When Sc5P4As (space group Immm) is calculated with MS0, the cell volume per atom is 19.4 A^3/atom. Experimentally, GaN (P63mc) has a volume of 11.52 Å³/atom (diffraction). When rock-salt GaN (space group Fm-3m, no. 225) is calculated with DFT-LDA, the cell volume per atom is 9.3 A^3/atom.